At the PBEsol level, Ru$_2$CaGe$_2$ (I4/mmm) (remark: without LO-TO splitting) shows an ω$_{max}$(Γ) of 286 1/cm. At the MACE-MPA-0 (machine-learned potential) level, CuKCs$_2$F$_6$ double perovskite (under biaxial strain of -0.8% in the (111) plane) (remark: without LO-TO splitting) shows an ω$_{max}$(Γ) of 451 1/cm. According to r2SCAN, PbLiCl$_3$ (Pm) has a m$_e$* of 0.74 m₀. According to r2SCAN, ordered K$_{0.5}$Na$_{0.5}$CuSe (P$\bar{3}$m1) has a calculated band gap of 0.57 eV. According to r2SCAN, ordered Ba$_{0.5}$Sr$_{0.5}$Ga$_2$O$_4$ (F$\bar{4}$3m) has an average high-frequency dielectric constant of 3.984, an isotropically averaged refractive index n(λ → ∞) of 1.996 and a Δn (n$_e$ − n$_o$) of 0.000. According to r2SCAN, Ga2BiSbO8 (Cmmm) has a direction-averaged hole mass m$_h$ (harmonic mean) of 1.399 m₀. According to r2SCANh, CuCsS (P6$_3$/mmc) has a calculated band gap of 1.22 eV. At the PET-MAD-S 1.6 (machine-learned potential) level, C15 V$_2$Ta (under biaxial strain of +0.8% in the (111) plane) shows a cell volume per atom of 15.0 Å³ per atom. In experiments on unstrained V2Ta (Fd-3m), the volume is 15.29 Å³/atom (diffraction). According to PET-OMat-S (machine-learned potential), AcSCl (F$\bar{4}$3m) (remark: without LO-TO splitting) has an ω$_{max}$(Γ) of 210 1/cm. According to PET-OMat-S (machine-learned potential), PdPtTi$_4$ (P4/mmm) has a C44 of 79.53 GPa, a Poisson's ratio (Hill) of 0.321, a speed of sound (longitudinal, polycrystalline) of 5.074 km s⁻¹, an aggregate shear-wave velocity V$_S$ of 2.607 km s⁻¹ and an elastic-constant Debye temperature T$_D$ of 344.2 K. At the r2SCAN level, GaCd$_2$AgTe$_4$ (I$\bar{4}$2m) (+1% biaxial strain parallel to (001), zero out-of-plane strain) (remark: without LO-TO splitting) shows an ω$_{max}$(Γ) of 189 1/cm. At the r2SCAN level, Mg$_2$C (Fm$\bar{3}$m) (under biaxial strain of -1.5% in the (001) plane) shows a strain energy per atom of 5.733 meV atom⁻¹ and a direction-averaged in-plane stress σ$_{ip}$ (positive for tension) of -4.761 GPa. According to PBEsol, Ag$_2$InKF$_4$ (Pm) (remark: without LO-TO splitting) has an ω$_{max}$(Γ) of 356 1/cm. According to PBEsol, Al$_4$W$_3$Nb (Pm) has a DOS near E$_F$ (about ±0.2 eV) of 0.541 states/eV per atom, a Voigt–Reuss–Hill shear modulus of 30.75 GPa, a Hill-averaged Young's modulus of 87.41 GPa, a Poisson's ratio (Hill) of 0.421, a speed of sound (longitudinal, polycrystalline) of 4.728 km s⁻¹ and an aggregate shear-wave velocity V$_S$ of 1.746 km s⁻¹. At the HSE06 level, Al$_3$Zn$_2$CuY$_3$ (P$\bar{6}$2m) shows a cell volume per atom of 20.0 Å³ per atom. At the r2SCAN level, Zn$_3$Pb$_2$Se$_3$Te$_2$ (R3m) (constrained to the Cd$_2$Zn$_3$Se$_3$Te$_2$ lattice) (remark: without LO-TO splitting) shows an ω$_{max}$(Γ) of 250 1/cm. According to LDA, RbHI$_2$ (I4/mcm) has a heat of formation of -1.09 eV per atom. At the r2SCAN level, Bi$_2$Sr$_4$O (I4/mmm) shows a calculated band gap of 1.27 eV. According to PBEsol, Zr2TiNi (P4mm) has a product of resistivity and electron mean free path, averaged over directions of 12.10 10⁻¹⁶ Ω m², a basal-plane ρλ of 11.14 10⁻¹⁶ Ω m², a ρ × λ parallel to the c axis of 14.62 10⁻¹⁶ Ω m², a Poisson's ratio (Hill) of 0.347, a speed of sound (longitudinal, polycrystalline) of 5.125 km s⁻¹ and an aggregate shear-wave velocity V$_S$ of 2.481 km s⁻¹. According to r2SCAN, MgCdZnWO6 (R3) (remark: without LO-TO splitting) has an ω$_{max}$(Γ) of 826 1/cm. According to SevenNet-l3i5 (machine-learned potential), Ga$_2$Ti$_4$VTa (I4/mmm) (under biaxial strain of -1% in the (001) plane) (remark: doubtful: it relaxed to a cell whose proportions differ from the given one's by over 8%) has a lowest zone-center optical phonon frequency (negative if imaginary) of -38.72 1/cm. At the r2SCAN level, Y$_4$ScN$_5$ (I4/m) (remark: doubtful) shows a m$_e$* of 0.22 m₀. At the HSE06 level, ordered LiGeAs$_{0.5}$P$_{0.5}$ (Pm) shows a calculated band gap of 0.54 eV. According to AM05, Li$_2$Ca (Fd$\bar{3}$m) has a cell volume per atom of 27.4 Å³ per atom. In the lab, it shows a volume of 28.94 Å³/atom (diffraction). At the r2SCAN level, Mg2Hg3STe4 (R3m) shows a unit-cell edge length a of 4.540 Å, a unit cell dimension c of 55.20 Å, a ρ of 6.031 g/cm3 and a mean nearest-neighbour distance of 2.735 Å. According to PBEsol, MgNbCo2 (P4/mmm) has a cell volume per atom of 13.9 Å³ per atom. At the HISS level, ordered Ga$_{0.25}$Al$_{0.75}$As$_{0.25}$P$_{0.5}$Sb$_{0.25}$ (Amm2) shows a bulk elastic modulus of 80 GPa. According to HSE06, Cd3Be3Se5Te (P3m1) has a calculated direct band gap of 1.965 eV. According to HSE06, In$_3$Cd$_3$P$_3$Se$_2$S (Cm) has a cell volume per atom of 26.7 Å³ per atom. According to r2SCAN+rVV10, HgSn4SeTe4 (I4mm) (on the lattice of PbSn4SeTe4) has a calculated band gap of 0.00 eV. At the N12 level, Ni$_2$Ta$_2$Y (I4/mmm) shows a DOS near E$_F$ (about ±0.2 eV) of 1.435 states/eV per atom. At the PBEsol level, ordered FrTlI$_{1.5}$Br$_{0.5}$ (Pm) shows an average high-frequency dielectric constant of 4.024 and an isotropically averaged refractive index n(λ → ∞) of 2.006.